Calculated properties

According to PET-MAD-S 1.6 (machine-learned potential), Ge1 Pd2 Pt2 Si3 (space group Pm) ((001)-plane biaxial strain: -2.4%) has a strain energy E$_s$ of 13.79 meV/atom and an average of the two in-plane principal stresses (tension taken as positive) of -6.086 GPa.
At the PBE level, a sheet of CrOCl shows an EA of 4.81 eV.
At the LDA level, antiperovskite Cr3GaN (space group Pm-3m) shows a mean density of states in a window of roughly ±0.2 eV centred on E$_F$ of 0.954 states/eV per atom, a shear modulus (VRH average) of 132.1 GPa, an E$_{Hill}$ of 343.2 GPa, a C$_{11}$ of 561.9 GPa, a C$_{12}$ of 146.6 GPa and a C$_{44}$ of 96.74 GPa.
At the r²SCAN level, Ba3 Sr1 Te4 (space group Pm$\bar{3}$m) (ε_[110] = +2%, uniaxial) shows a CBM effective mass of 0.38 m₀.
At the PBEsol level, Si1 Ti1 (space group I$\bar{4}$m2) shows a computed VBM–CBM gap of 0.00 eV. When Si1 Ti1 (Pnma) is measured, the band gap is 0 eV (metallic, no gap).
At the PBEsol level, Mn1 O2 Zn1 (space group Cm) shows a unit-cell parameter a of 5.485 Å, a lattice constant b of 3.274 Å, a lattice constant c of 5.408 Å, a mass density of 5.210 g/cm^3, an average nearest-neighbor distance ⟨d$_{NN}$⟩ of 1.974 Å and an angle between the a and c axes of the conventional cell of 90.66 deg.
According to PBE0, hawleyite (CdS) ((001)-plane biaxial strain: +2%) has a computed VBM–CBM gap of 2.36 eV. Measurements on unstrained CdS (sphalerite, F-43m) find a band gap of 2.42 eV (298 K).
At the PBEsol level, beta-HgS (space group F-43m) shows a volume per atom of 25.5 Å³ per atom. In experiments on it, the volume is 25.05 Å³/atom (diffraction).
At the PBE level, Ge1 Mg4 N8 Si2 Sn1 (space group P1) (remark: doubtful: it includes the strain energy of another functional's geometry) shows a formation energy per atom of -0.76 eV per atom.
According to r²SCAN, Ga5 In1 P6 (space group P3m1) has a CBM effective mass of 0.20 m₀.
At the LDA level, As1 Bi1 In1 Sb1 (space group R3m) (remark: doubtful) shows an average Fermi velocity of 9.540 10⁵ m/s.
According to r²SCAN, Cl6 Cs2 Pb1 Sr1 (space group P4/mmm) has a computed VBM–CBM gap of 3.21 eV.
According to r²SCAN, Al8 As3 P2 Sb3 (space group P3m1) (ε_[0001] = -2.4%, uniaxial) has a computed minimum direct band gap of 0.470 eV.
According to PBEsol, As1 Na3 S4 (space group P$\bar{4}$3m) has a bulk modulus K of 9 GPa.
At the PBE level, simple cubic Sb shows a volume per atom of 30.2 Å³ per atom. In experiments on it, the volume is 31.55 Å³/atom (diffraction).
According to PBEsol, HfGeSi2O8 (space group C2/m) has a directional harmonic mean hole mass ⟨1/m$_h$*⟩⁻¹ of 1.465 m₀.
At the PET-MAD-S 1.6 (machine-learned potential) level, Ni2 S1 Se1 (space group P$\bar{6}$m2) (at 3 gigapascals) shows a lowest zone-centre optic mode frequency (negative when imaginary) of 105.0 cm^-1.
At the PBE level, ZrPtSi4 (space group Amm2) shows a mean density of states in a window of roughly ±0.2 eV centred on E$_F$ of 0.470 states/eV per atom.
At the LDA level, Be5 Cd1 O6 (space group Cm) shows a CBM effective mass of 0.59 m₀.
According to PBE, Ga1 In2 P3 (space group Imm2) (strained +2.25% in shear between [010] and [100]) has a computed VBM–CBM gap of 0.92 eV.
According to PBE, dhcp Al (space group P63/mmc) has a volume per atom of 16.5 Å³ per atom. In experiments on Al (Fm-3m), the volume is 16.60 Å³/atom (diffraction).
According to PBEsol, Ag2 Cl6 Re1 (space group R$\bar{3}$) (remark: not the ground state; doubtful: it includes the strain energy of another functional's geometry) has a formation energy per atom of -0.59 eV per atom.
At the PET-OMAD-S (machine-learned potential) level, Ge1 S4 Sb1 Y1 (space group I$\bar{4}$m2) (remark: without LO-TO splitting) shows a highest Γ-point phonon frequency of 267 cm^-1.
At the WC level, a sheet of PbSe (remark: doubtful) shows a VBM depth below vacuum of 6.41 eV.